Simulation summary

1. ZrSnSe$_{2}$S$_{2}$, isolated sheet: r2SCAN (remark: doubtful: it includes the strain energy of another functional's geometry) alloy formation energy referenced to the corresponding ZrSnSe$_{4}$ and ZrSnS$_{4}$ sheets 25.37 meV atom⁻¹
2. rock-salt InAs (Fm-3m), (001) surface, 14.1 Å thick film: PBE+D3(BJ) (remark: doubtful: it includes the strain energy of another functional's geometry) surface formation energy 0.62 J m⁻²; vs experimental value: InAs (F-43m): surface energy 0.43 J/m² (single crystal, (110) face, indentation)
3. InGaAlAs$_{3}$ (P3m1): rVV10 theoretical energy gap between occupied and unoccupied states 0.000 eV
4. 2H-TaS2 (P63/mmc): PBE (remark: doubtful: it includes the strain energy of another functional's geometry) enthalpy of formation -1.07 eV per atom; vs experimental value: formation enthalpy -354 kJ/mol (powder, Kubaschewski's thermochemical tables)
5. CuAu-ordered CuInS$_{2}$ (P-4m2), Co$_{\mathrm{Cu}}$, substitution level 1/8: PET-OMat-S (machine-learned potential) energy of substitution 0.73 eV
6. HfZr$_{3}$O$_{8}$ (Amm2), neutral V$_{\mathrm{O}}$ (site 3 of 6), vs. pure elements, 24 atoms/cell: revTPSS (remark: doubtful: it includes the strain energy of another functional's geometry) ΔE$_{f}$ 6.16 eV
7. LiNiO$_{2}$ (C2/m), (100) surface, 9.5 Å thick film: LDA total magnetic moment per atom 0.25 μ_B/atom
8. MoSeTe (P3m1), isolated sheet, 1-layer: SCAN (remark: doubtful) EA 4.22 eV